{"formula": "Al3As2Sb", "sg": "P1", "case": "substitutional Ge impurity at the Al site (Ge_Al) (site 4 of 6), 1/12 substitution", "xc": "TPSS", "theoretical energy gap between occupied and unoccupied states [eV]": 0.000}
{"formula": "TiW2NbO8", "sg": "Pmm2", "case": "substitutional Pd impurity at the W site (Pd_W) (site 2 of 2), 1/4 substitution", "xc": "HSE06", "remark": "doubtful: the average over energy may be far from the value at the Fermi level itself, and can even change the other way", "N(E) within ~0.4 eV of EF [states/eV per atom]": 0.129}
{"formula": "W3GeSi5", "case": "(110) film, about 9 Å thick, with Pt for the outermost Ge", "xc": "PBEsol", "N(E) within ~0.2 eV of EF [states/eV per atom]": 0.482}
{"formula": "ordered ZnP0.5Sb0.25As1.25", "sg": "Cm", "xc": "SG4", "remark": "doubtful: it includes the strain energy of another functional's geometry", "E_form [eV atom⁻¹]": 0.03}
{"formula": "TaMo4N5", "sg": "Amm2", "case": "neutral N vacancy (V_N) (site 2 of 5), 50-atom supercell, referenced to the pure elements", "xc": "HSE06", "remark": "doubtful: it includes the strain energy of another functional's geometry", "defect formation energy [eV]": -0.39}
{"formula": "(110) ScNiSn surface", "sg": "F-43m", "case": "t_film = 6.5 Å", "xc": "LDA", "work function φ [eV]": 3.74}
{"formula": "Ni5Sb2", "sg": "P-1", "case": "substitutional Mn impurity at the Ni site (Mn_Ni) (site 3 of 4), 1/20 substitution", "xc": "PBEsol", "N(E) within ~0.4 eV of EF [states/eV per atom]": 0.752, "spin polarization near the Fermi level [%]": -4.86, "total magnetic moment per cell [μB]": 3.931, "maximum site-projected spin moment [μB]": 3.251}
{"formula": "(010) Au3Sn2Sb surface", "sg": "C2/c", "case": "t_film = 8.5 Å", "xc": "r2SCAN+D3(BJ)-ATM", "N(E) within ~0.2 eV of EF [states/eV per atom]": 0.443}
{"formula": "RuCu3Al6", "sg": "P3m1", "case": "neutral Al vacancy (V_Al) (site 3 of 6), 30-atom supercell", "xc": "r2SCAN", "avg. 1NN radial relaxation around the defect (+ outward, − inward) [angstrom]": -0.113, "largest atomic shift in the host crystal [angstrom]": 0.516}
{"formula": "AgCu3In", "sg": "P-1", "case": "neutral Cu vacancy (site 1 of 4), 30-atom cell, from the pure elements", "xc": "MACE-MPA-0 (machine-learned potential)", "defect formation energy [eV]": 0.61}
{"formula": "Sc8C3N", "sg": "R-3m", "xc": "LDA", "N(E) within ~0.4 eV of EF [states/eV per atom]": 0.764}
{"formula": "La10Ag8ZnCu", "sg": "I4/mmm", "xc": "MACE-MPA-0 (machine-learned potential)", "shear sound speed (polycrystalline) [km s⁻¹]": 1.535, "θD from the mean sound velocity [K]": 169.7}
{"formula": "Sb2SSeTe", "case": "substitutional Pb impurity at the Sb site (Pb_Sb) (site 4 of 6) in a sheet, 1/18 substitution", "xc": "r2SCAN", "remark": "doubtful: the cells may differ in a second way, such as a distortion that only some of them made, so their differences needn't come from the stated change", "ΔE_sub [eV]": -0.79}
{"formula": "Al2TiO5", "sg": "Cmc21", "case": "Zn substituting for Al (site 1 of 2), 1 in 12", "xc": "r2SCAN", "a-axis lattice constant [angstrom]": 3.631, "unit-cell parameter b [angstrom]": 9.517, "unit-cell edge length c [angstrom]": 9.529, "average distance from the dopant site to its 6 nearest neighbors [angstrom]": 2.047, "volume change per atom [%]": 0.976}
{"formula": "PtSTe", "sg": "C2/m", "case": "neutral S-on-Te antisite, 36-atom cell, from the pure elements", "xc": "r2SCAN+rVV10", "defect formation energy [eV]": 0.02}
{"formula": "FrRbSb3", "sg": "Fmmm", "case": "neutral Sb vacancy (V_Sb) (site 1 of 2), 30-atom supercell", "xc": "PBEsol", "theoretical energy gap between occupied and unoccupied states [eV]": 0.000}
{"formula": "(100) Pb3Sn2SSe4 surface", "sg": "I4/mmm", "case": "t_film = 8.5 Å", "xc": "optB88-vdW", "ionisation energy [eV]": 4.63}
{"formula": "CaGe3", "sg": "I4/mmm", "xc": "r2SCAN", "a-axis lattice constant [angstrom]": 7.660, "unit-cell edge length c [angstrom]": 11.31, "density ρ [g/cc]": 5.162, "mean NN distance [angstrom]": 2.718, "minimum nearest-neighbour distance [angstrom]": 2.554}
{"formula": "Ti5Te4", "sg": "I4/m", "case": "Ta substituting for Ti (12-fold site), 1 in 15", "xc": "HSE06", "N(E) within ~0.4 eV of EF [states/eV per atom]": 0.537}
{"formula": "TiCo2NiSi2", "sg": "Pmn21", "case": "neutral antisite Ni on the Ti sublattice (Ni_Ti), 24-atom supercell", "xc": "r2SCAN", "remark": "doubtful: the result may have an error that comes from the set-up or the analysis", "avg. 1NN radial relaxation around the defect (+ outward, − inward) [angstrom]": -0.023}
{"formula": "CsCl-type RuSi", "sg": "Pm-3m", "xc": "rMS-RPBEl", "N(E) within ~0.4 eV of EF [states/eV per atom]": 0.145}
{"formula": "(11-20) Ti2SnO6 surface", "sg": "P-31m", "case": "t_film = 10.0 Å", "xc": "optPBE-vdW", "conduction band minimum below the vacuum level [eV]": 5.30}
{"formula": "Sn2Sb2Se5", "sg": "P-3m1", "xc": "r2SCAN+rVV10", "a-axis lattice constant [angstrom]": 4.109, "unit-cell edge length c [angstrom]": 16.64}
{"formula": "BaSrRhO3", "sg": "C2/m", "case": "substitutional S impurity at the O site (S_O) (site 2 of 3), 1/18 substitution", "xc": "WC", "remark": "doubtful: it includes the strain energy of another functional's geometry", "ΔE_sub [eV]": 2.29}
{"formula": "Pb2SnS2Se", "sg": "Pm", "xc": "r2SCAN", "a-axis lattice constant [angstrom]": 6.057, "unit-cell parameter b [angstrom]": 5.997, "unit-cell edge length c [angstrom]": 9.451}
{"formula": "LiCuZnHfS4", "sg": "P222", "xc": "PBEsol", "me* [m_e]": 0.50}
{"formula": "(110) Fe5Pt2PdNi2 surface", "sg": "Pmmm", "case": "t_film = 6.4 Å", "xc": "PBEsol", "mean NN distance [angstrom]": 2.510, "film thickness (nucleus to nucleus) [angstrom]": 4.370, "minimum nearest-neighbour distance [angstrom]": 2.429}
{"formula": "BaSr2FeSn2O9", "sg": "P-3m1", "xc": "MS-PBEl", "remark": "doubtful: it includes the strain energy of another functional's geometry", "E_form [eV atom⁻¹]": -2.04}
{"formula": "LiScF4", "sg": "I41/a", "case": "(001) surface, 12.5 Å film", "xc": "PBEsol", "surface formation energy [J/m^2]": 0.41}
{"formula": "KZrTe2", "case": "(11-20) film, about 8 Å thick (on the ordered crystal's own axes), with Na for the outermost K", "xc": "HSE06", "work function φ [eV]": 3.97}
{"formula": "D024 ZrPd3", "xc": "PET-OMAD-S (machine-learned potential)", "mean atomic volume [Å^3/atom]": 15.6, "lab value": "volume = 15.74 Å³/atom (diffraction)"}
{"formula": "Pt5PdGe2Si", "sg": "Amm2", "xc": "HSE12s", "remark": "doubtful: the k-mesh, or the interpolation on it, may be too coarse", "N(E) within ~0.2 eV of EF [states/eV per atom]": 0.190}